Ba2BiSb2 (Immm): calculated and measured properties

### Volume
| source | value | notes |
|---|---|---|
| measured | 36.55 Å³/atom | 293 K, diffraction |
| MACE-MPA-0 (machine-learned potential) | 37.38 Å³/atom | calculated |
| DFT (r2SCAN) | 37.31 Å³/atom | calculated |
| DFT-PBE | 37.51 Å³/atom | calculated |
| hybrid DFT (HSE06) | 36.85 Å³/atom | calculated |
| optB88-vdW | 38.66 Å³/atom | calculated |
| DFT-PBEsol | 35.48 Å³/atom | calculated |
| r2SCAN+rVV10 | 36.57 Å³/atom | calculated |